Computed values

r2SCAN+D4 gives C12H16Cl2AuN4O2 (P-1) (at 4 GPa) (remark: doubtful: the average over energy may be far from the value at the Fermi level itself, and can even change the other way) a density of states within about 0.4 eV of the Fermi level of 0.072 states/eV per atom.
DFT (PBEsol) gives CuGeP2 (Pmm2, no. 25) a density of states within about 0.4 eV of the Fermi level of 0.319 states/eV per atom and an energy relative to the I-42d order of -17.51 meV/atom.
DFT (PBEsol) predicts that Bi2S4Sb (Imma, no. 74) (uniaxial strain ε = +2% along [100]) has a density of states within about 0.4 eV of the Fermi level of 0.342 states/eV per atom, an energy relative to the unstrained cell of 0.442 meV/atom and a uniaxial stress, positive in tension of 0.144 GPa.
DFT (PBEsol) predicts that MnPd11 (Immm) (-0.8% biaxial strain in the (001) plane) (remark: not the ground state) has a density of states within about 0.4 eV of the Fermi level of 1.449 states/eV per atom, a spin polarisation near the Fermi level of 9.52 %, a largest spin moment on one atom of 3.857 μB, an energy relative to the unstrained cell of 1.026 meV/atom and a mean in-plane stress, positive in tension of -1.418 GPa.
optB86b-vdW gives MnSe4Ta2 (C2/m, no. 12) (spiral magnetic structure, 120° turn angle) a density of states within about 0.4 eV of the Fermi level of 0.399 states/eV per atom, a largest spin moment on one atom of 3.917 μB and an energy relative to the parallel start of -48.01 meV per Mn atom.
r2SCAN+D3(BJ) predicts that ordered CuAsSe0.5S0.5 (Pc, no. 7) (in the unit cell of Au2As2SeS) has a density of states within about 0.4 eV of the Fermi level of 0.215 states/eV per atom.
r2SCAN+SOC predicts that Ta12RhAuSb2 (Pmm2) (+1.6% biaxial strain in the (001) plane) has a density of states within about 0.4 eV of the Fermi level of 0.755 states/eV per atom, an energy relative to the unstrained cell of 12.37 meV/atom and a mean in-plane stress, positive in tension of 6.702 GPa.
SCAN+rVV10 predicts that MoS4Se4Ti3 (P3m1, no. 156) has a density of states within about 0.4 eV of the Fermi level of 0.367 states/eV per atom.
mBEEF predicts that Cr4HfSe8 (P-3m1) has a density of states within about 0.4 eV of the Fermi level of 0.246 states/eV per atom, a spin polarisation near the Fermi level of 51.00 % and a largest spin moment on one atom of 3.077 μB.
DFT (PBEsol) gives Ni6Pd5Pt (Pmm2, no. 25) (remark: doubtful) a density of states within about 0.4 eV of the Fermi level of 1.637 states/eV per atom and a spin polarisation near the Fermi level of -54.04 %.
r2SCAN meta-GGA gives ordered Mg0.5Zn0.5Pd (Pm-3m, no. 221) (remark: doubtful: the k-mesh, or the interpolation on it, may be too coarse) a density of states within about 0.4 eV of the Fermi level of 0.326 states/eV per atom.
DFT (PBEsol) predicts that Ga5Mn2 (P4/mbm, no. 127) (+3.6% (110) biaxial strain, out-of-plane dimension fixed) has a density of states within about 0.4 eV of the Fermi level of 0.478 states/eV per atom, a spin polarisation near the Fermi level of -11.16 %, a largest spin moment on one atom of 2.434 μB and a mean in-plane stress, positive in tension of 8.388 GPa. Measurements on unstrained Ga5Mn2 (P4/mbm) find an ordered moment of 1.777 μB (for Mn, neutron diffraction).
DFT-LDA predicts that AgAl5BaNi (C2/m, no. 12) (uniaxial strain ε = +1.5% along [010]) has a density of states within about 0.4 eV of the Fermi level of 0.327 states/eV per atom.
r2SCAN meta-GGA predicts that Mo2TaTe8V (P3m1, no. 156) (remark: doubtful: the average over energy may be far from the value at the Fermi level itself, and can even change the other way) has a density of states within about 0.4 eV of the Fermi level of 0.278 states/eV per atom.
r2SCAN meta-GGA predicts that B6V5 (Cmmm, no. 65) (+2.4% (001) biaxial strain, out-of-plane dimension fixed) has a density of states within about 0.4 eV of the Fermi level of 0.381 states/eV per atom, an energy relative to the unstrained cell of 22.16 meV/atom and a mean in-plane stress, positive in tension of 16.32 GPa.
HSE06 hybrid DFT gives AgBi2Cu4Ni5 (Cm, no. 8) a density of states within about 0.4 eV of the Fermi level of 0.365 states/eV per atom.
DFT (PBEsol) predicts that Pd2Si3Zr3 (Cmcm, no. 63) (in the unit cell of Zr3Co2Si3) has a density of states within about 0.4 eV of the Fermi level of 0.412 states/eV per atom.
LAK gives Al6Co5Pt (Cmmm, no. 65) a density of states within about 0.4 eV of the Fermi level of 0.391 states/eV per atom, a spin polarisation near the Fermi level of 28.51 % and a largest spin moment on one atom of 0.876 μB.
DFT (PBEsol) gives CrFePt2 (C2/m) a density of states within about 0.4 eV of the Fermi level of 1.038 states/eV per atom, a spin polarisation near the Fermi level of 7.65 %, a largest spin moment on one atom of 2.599 μB and an energy relative to the Pmm2 order of 1.892 meV/atom.
DFT (PBEsol) predicts that Cu2GaTe4Zn (C2, no. 5) has a density of states within about 0.4 eV of the Fermi level of 0.411 states/eV per atom and an energy relative to the I-42m order of -1.333 meV/atom.
rMS-RPBEl predicts that MnNi5Zn6 (Immm) has a density of states within about 0.4 eV of the Fermi level of 0.396 states/eV per atom, a spin polarisation near the Fermi level of -16.00 % and a largest spin moment on one atom of 3.538 μB.
DFT (PBEsol) gives Al6Cu3Fe6Mn (C2, no. 5) (+1% equibiaxial strain in (010)) a density of states within about 0.4 eV of the Fermi level of 0.979 states/eV per atom, a spin polarisation near the Fermi level of 0.26 %, a largest spin moment on one atom of 2.006 μB, an energy relative to the unstrained cell of 2.480 meV/atom and a mean in-plane stress, positive in tension of 3.492 GPa.
rev-vdW-DF2 predicts that TiPtSe4 (P-3m1) has a density of states within about 0.4 eV of the Fermi level of 0.369 states/eV per atom.
DFT (PBEsol) predicts that Ge2Ta (Pnma, no. 62) (uniaxial strain ε = +0.5% along [100]) has a density of states within about 0.4 eV of the Fermi level of 0.464 states/eV per atom, an energy relative to the unstrained cell of 0.216 meV/atom and a uniaxial stress, positive in tension of 1.047 GPa.